DFT results

formula  space group  system  measured  method  calculated band gap [eV]
Zr2WN  P63/mmc  -  -  HSEsol  0.00
monoclinic Na2ZnSnSeTe3  #8  -  -  HSE06  0.95
monoclinic HfZr2C  #15  -  -  PBEsol  0.00
A15 Nb3In  -  P = 6 GPa  Nb3In (Pm-3n) at ambient pressure: band gap 0 eV (a metal, no gap)  HISS  0.00
InAlN2  P3m1  +1.5% uniaxial strain along [0001], other dimensions held  Al0.5In0.5N (alloy, wurtzite, P63mc): optical gap 2.56 eV (film, sputtered on sapphire, degenerate n-type 10^20-10^21 cm-3, Burstein-Moss shifted)  PBEsol  0.80
rhombohedral Ti4C3  #160  constrained to the Mo4C3 lattice  -  HSE06  0.00
tetragonal ErFe2Si2  #139  +1% biaxial strain parallel to (001)  -  HSE06  0.00
hexagonal La2GaSi2Ge  #187  constrained to the La2GaAl2Ge lattice  -  HSE06  0.00
tetragonal SrMg2PtIn  #107  -  -  HSE06  0.00
trigonal ordered Rb0.5Li2.5Bi  #156  -  -  B1WC  0.51
rhombohedral YScIn2N4  #160  under uniaxial strain of -3% in the [0001] direction, other dimensions fixed  -  LDA  1.08
wolframite InTaO4  P2/c  +6.75% shear strain between [100] and [010]  -  HSE06  5.31
YTiNb2Ge2  P4mm  on the lattice of YScNb2Ge2  -  LDA (VWN)  0.00
LaLuO3  P3m1  at 6 GPa  LaLuO3 (Pnma): optical gap 5.6 eV (at an unstated temperature, on a single crystal)  HSE06@PBE  6.08
orthorhombic ordered Cd0.5Mg0.5S  #31  under uniaxial strain of +2.4% in the [001] direction, other dimensions fixed  -  r2SCANh  2.96
tetragonal InGa2P3  #119  -  -  LDA  1.15
trigonal ordered Na0.5Li0.5TaS2  #164  -1.5% equibiaxial strain in (0001), other strain components zero  -  HSE06  1.09
Cs2MoO2S2  C2/c  -2.4% biaxial strain in the (001) plane  -  B1WC  3.25
orthorhombic CaLaAgSeTe2  #63  -  -  HSE06  1.51
tetragonal ordered TaTiGe0.5Si0.5  #99  constrained to the Zr2Ti2GeSi lattice  -  rSCAN  0.00
monoclinic CaIn2Cl4  #12  -  -  HSE06  3.83
titanite-type CaGe2O5  #15  under uniaxial strain of -3% in the [010] direction, other dimensions fixed  -  HSE06  4.97
orthorhombic Rh4Ni  #71  -  -  HSE06  0.00
HfZr2O  Cmmm  on the lattice of HfTi2O  -  HSE06  0.00
tetragonal HfTiTaPd  #99  -  -  HISS+SOC  0.00
tetragonal SiS2  I-42d  -0.8% biaxial strain in the (110) plane  -  LDA  2.33
orthorhombic Al5N2As3  #44  constrained to the Ga5N2As3 lattice  -  HSE06  0.00
cubic LaAu4Sb  #216  -  -  AM05  0.00
triclinic ordered Mg0.2Cd0.8Te0.4Se0.6  #1  -  -  DD-RSH-CAM  2.03
trigonal ordered Cd2PbSe2.5Te0.5  #156  P = 0.5 GPa  -  AM05  0.40
trigonal Cd3HgZn2Te6  #156  P = 0.5 GPa  -  HISS+SOC  1.14
tetragonal HfZr2  #139  -  HfZr2 (phase not stated): band gap 0 eV (a metal, no gap)  r2SCAN  0.00